First-principles data

orthorhombic Li2 Se3 Si1 Te1 Zn1 (space group Pmn2_1)
functional: HSE06
computed bandgap: 2.29 eV

Ca2LaMg2Ge2O8(AsO4) (space group Ibca)
functional: HSE06
computed bandgap: 4.98 eV

hexagonal N2 Sc1 Ta1 (space group P6_3/mmc)
functional: HSE06
computed bandgap: 0.17 eV

monoclinic Sr2ZnWO6
functional: HSE06
computed bandgap: 4.59 eV

trigonal Cu1 S2 Sc1 (space group P3m1)
functional: HSE06
computed bandgap: 1.89 eV
lab value: band gap 2.05 eV (powder, diffuse reflection spectroscopy)

monoclinic La1 Li2 N3 Si1 (space group C2/m)
functional: HSE06
computed bandgap: 2.38 eV

orthorhombic Mo1 N2 Ta1 (space group Pnma)
functional: r2SCAN
computed bandgap: 0.00 eV

Y3AsSe3 (space group I4132)
functional: HSE06
computed bandgap: 1.16 eV

monoclinic Li2 Nb1 O4 Ta1 (space group Pm)
functional: HSE06 with spin-orbit coupling
computed bandgap: 0.87 eV

hexagonal Ba3 Fe1 N3 (space group P6_3/m)
functional: r2SCAN
computed bandgap: 0.28 eV

orthorhombic Ca1 Cs2 Pt2 (space group Ibam)
functional: r²SCAN+rVV10
computed bandgap: 1.58 eV

cubic Ru1 Te1 Th1 (space group F-43m)
functional: HSE06
computed bandgap: 0.73 eV

Ba2FeS4 (space group P-1)
functional: r²SCAN+rVV10
computed bandgap: 1.34 eV

rhombohedral B1 O3 Rh1 (space group R-3c)
functional: HSE06
computed bandgap: 3.20 eV

triclinic Ac1 Hf15 La1 O48 Sr15 (space group P1)
functional: r²SCAN0
computed bandgap: 6.75 eV

W28Tc4Si7 (space group P4mm)
functional: r2SCAN
computed bandgap: 0.00 eV